First-principles data

DFT-PBE gives ordered Ta0.5Nb0.5C [R-3m, no. 166] (-3% biaxial strain parallel to (0001)) a lowest optical phonon at the zone centre (negative if imaginary) of 101.8 cm⁻¹.

PBEsol+D3(BJ) predicts that ordered AlSeCl0.5Br0.5 [Pmm2, no. 25] (+2.4% biaxial strain parallel to (001)) has a volume of 22.1 Å³/atom.

DFT-PBEsol predicts that Cs2PbSe3 [Cmcm, no. 63] has a volume of 38.5 Å³/atom.

DFT-PBEsol predicts that In4Te2SeS [Fmm2] (+2% biaxial strain in the (010) plane, other dimensions held) has a mean distance to the nearest neighbour of 2.837 Å, a shortest distance from Se to its first shell of neighbours of 2.643 Å and a longest distance from Se to its first shell of neighbours of 2.643 Å.

PBE+U gives Co2Ga2SiO8 [C2/m, no. 12] a volume of 10.1 Å³/atom.

DFT-PBE predicts that alpha-tungsten trioxide [P4/nmm, no. 129] has a transverse speed of sound in a polycrystal of 3.680 km/s and an elastic Debye temperature of 500.9 K. Experimentally, WO3 (phase not stated) has a Debye temperature of 380 K (1 to 55 K, calorimetric, heat capacity).

MACE-MPA-0 (machine-learned potential) gives alpha-cristobalite GeO2 [P41212] (+0.8% biaxial strain in the (110) plane) an energy relative to the unstrained cell of 0.255 meV/atom and a mean in-plane stress, positive in tension of 0.319 GPa.

DFT-PBEsol gives Cu3Au-type PtCu3 (using the PtNi3 cell parameters) a calculated band gap of 0.00 eV. In the lab, unstrained PtCu3 (ordered L1_2, Pm-3m) shows a band gap of 0 eV (metallic, no gap).

PBE+D3(BJ) predicts that NaH [Fm-3m] (+1% biaxial strain in the (001) plane) has a volume of 13.5 Å³/atom. In the lab, unstrained NaH (Fm-3m) shows a volume of 14.53 Å³/atom (diffraction).

DFT (LDA) predicts that PbGeS3 [Cm, no. 8] has a mean distance from the S site to its first shell of neighbours of 2.406 Å.

DFT-PBE predicts that W4Cr2CN [P-3m1] (remark: doubtful) has a density of 14.12 g/cm³, a mean distance to the nearest neighbour of 2.259 Å, a lattice constant a of 2.975 Å, a lattice constant c of 13.27 Å and a mean distance from the W site to its 3 nearest neighbours of 2.127 Å.

hybrid DFT (HSE06) gives B20 ruthenium monosilicide (remark: doubtful: the step to a band edge, which was taken from another method's bands, may not hold here) a calculated smallest direct gap of 0.802 eV. As measured, it has a band gap of 0.26 eV (electrical transport).

DFT-PBE predicts that ordered PtRuGe0.5Si1.5 [Pm, no. 6] has a density of 10.54 g/cm³, a mean distance to the nearest neighbour of 2.440 Å, a lattice constant a of 5.712 Å, a lattice constant b of 3.208 Å, a lattice constant c of 6.442 Å and a β of the conventional cell of 90.21 °.

GW (G0W0@PBE) predicts that ordered Ga0.5Al0.5Sb [R3m, no. 160] has a calculated band gap of 0.64 eV.

PW91 gives Ta2Br [C2/m] a formation energy of 0.13 eV/atom.

DFT-PBE gives ordered HfSn0.5Si0.5O4 [I-4m2, no. 119] (+1% biaxial strain parallel to (001)) an energy relative to the unstrained cell of 2.582 meV/atom and a mean in-plane stress, positive in tension of 3.297 GPa.

DFT-PBE predicts that B2 YZn has a bulk modulus of 61 GPa. As measured, it has a bulk modulus of 62 GPa.

DFT (r2SCAN) predicts that Mo2SSe3 [P3m1] (remark: doubtful: it includes the strain energy of another functional's geometry) has a formation energy of -0.78 eV/atom.

SCAN predicts that CrAlO2Cl2 [Pmm2, no. 25] (remark: doubtful) has an electron effective mass of 1.71 m_e.

PET-OMAD-S+D3(BJ) (machine-learned potential) predicts that ordered LiAl0.25Ga0.75O2 [P1, no. 1] (+1.2% biaxial strain parallel to (001)) has a volume of 10.5 Å³/atom.

rSCAN gives TaNbTiN3 [P-62m] (remark: doubtful: it includes the strain energy of another functional's geometry) an energy relative to the P-6 order of -3.903 meV/atom.

DFT-PBE predicts that HfTa3C4 [Pm-3m, no. 221] has a lowest optical phonon at the zone centre (negative if imaginary) of 147.6 cm⁻¹.

DFT-PBEsol gives ZrRuBi [P-62m, no. 189] (P = 4 GPa) a density of states within about 0.2 eV of the Fermi level of 0.661 states/eV per atom.

DFT (r2SCAN) predicts that Cr2HF [P-4m2, no. 115] (P = 6 GPa) (remark: not the ground state) has a magnetic moment of 1.37 μB/atom.

MACE-MPA-0 (machine-learned potential) predicts that ordered AlIn0.5Ga0.5O3 [P-6m2, no. 187] has an elastic constant C11 of 245.7 GPa, an elastic constant C12 of 256.0 GPa, an elastic constant C13 of 81.00 GPa, an elastic constant C33 of 260.8 GPa and an elastic constant C44 of 79.21 GPa.

rev-vdW-DF2 gives ZrSi4CGe4 [R3m, no. 160] a formation energy of 0.25 eV/atom.

rigid-ion Morse (force field) predicts that ordered Mg0.5Zn0.5O [R3m, no. 160] (+1.6% biaxial strain parallel to (0001)) has a volume of 12.1 Å³/atom.

DFT-PBE gives Ta2Fe3Ga [P6_3/mmc, no. 194] a magnetic moment of 0.75 μB/atom.

PBE0@PBE predicts that a nanosheet of ordered GaSe0.5S0.5 has a calculated smallest direct gap of 3.680 eV.

DFT-PBEsol predicts that Zn3S2Se [I-4m2, no. 119] (-1.5% biaxial strain parallel to (001)) has a hole mass (harmonic mean over directions) of 0.310 m_e, an energy relative to the unstrained cell of 2.953 meV/atom and a mean in-plane stress, positive in tension of -1.371 GPa.

DFT-PBEsol gives GeSO3 [P2_1/m, no. 11] a density of 3.446 g/cm³, a mean distance to the nearest neighbour of 1.648 Å, a lattice constant a of 4.497 Å, a lattice constant b of 5.228 Å, a lattice constant c of 6.640 Å and a β of the conventional cell of 109.5 °.

GLLB-SC predicts that ordered Cd0.5Zn0.5S [P3m1, no. 156] has a hole mass (harmonic mean over directions) of 0.527 m_e.